DFT results

PBE run on trigonal ScLuO₃ (P3m1, #156) finished: computed band gap = 3.63 eV
PW91 run on SnSiO4 (Cmmm) finished: computed band gap = 1.85 eV
r2SCAN+D3(BJ) run on monoclinic WMo₃S₆Se₂ (Pm, #6) finished: computed band gap = 0.98 eV
PBEsol run on monoclinic AlIn₃N₂As₂ (Pm, #6), -0.75% uniaxial strain along [100] finished: computed band gap = 0.00 eV
RPBE run on hexagonal SiGe₂ (P6̄m2, #187) finished: computed band gap = 0.27 eV
HSE06@PBE run on Sb4SeTe5 (P1), +1% biaxial strain in the (100) plane finished: computed band gap = 0.41 eV
r²SCAN run on orthorhombic AgCu₅Sn₂ (Pmm2, #25), +1.6% biaxial strain in the (001) plane, other dimensions held finished: computed band gap = 0.00 eV
HSE06 run on tetragonal Pb₃Zr₂O₇ (I4/mmm, #139), at 12 GPa finished: computed band gap = 2.99 eV
HSE06 run on Ti2WVO8 (Cmmm) (remark: not the ground state) finished: computed band gap = 0.00 eV
PBE+U run on orthorhombic ordered Ti₀.₅Zr₀.₅O₂ (Cmmm, #65) finished: computed band gap = 2.30 eV; vs experiment: Ti0.5Zr0.5O2 (alloy, Pbcn): band gap 3.65 eV (diffuse reflectance at room temperature)
HSE06@PBE run on tetragonal ordered Hf₀.₇₅Zr₀.₂₅O₂ (P4̄2m, #111), -1.5% biaxial strain in the (001) plane (remark: doubtful: the step to a band edge, which was taken from another method's bands, may not hold here) finished: computed band gap = 6.48 eV
LAK run on orthorhombic Ag₃In₃Sn₂ (Pmm2, #25), at 4 GPa finished: computed band gap = 0.00 eV